Compound, Symmetry, Case, Functional, Result, observed
Pd2Al, Pnma, -, r2SCAN, formation energy per atom -0.8 eV atom⁻¹, -
orthorhombic LaScO3, Pnma, on the r2SCAN structure, HSE06, calculated min. direct gap 5.85 eV, band gap 6.0 eV (onset of optical conductivity)
cotunnite-type SrH2, Pnma, -, vdW-DF2, calculated min. direct gap 4.24 eV, -
Cs2HgSn3Se8, #19, -, LDA, lattice constant a 7.795 Å; unit cell dimension b 12.151 Å; cell parameter along the c axis 18.151 Å, "a = 7.92, b = 12.666, c = 18.538 Å (293 K, diffraction, on the paper's own axes)"
Li2EuGeS4, I-42m, -, LAK, volume 21 Å³ per atom, -
Ru2VGe, Fm-3m, -, OFR2, magnetic moment per atom 0.2 μ_B/atom, -
cubic BaTiO3, Pm-3m, -, r2SCAN, volume 13 Å³ per atom, volume 12.87 Å³/atom (diffraction)
Re2O7, #19, -, optB86b-vdW, lattice constant a 5.454 Å; unit cell dimension b 12.486 Å; cell parameter along the c axis 15.267 Å, "a = 5.448, b = 12.508, c = 15.196 Å (diffraction, on the paper's own axes)"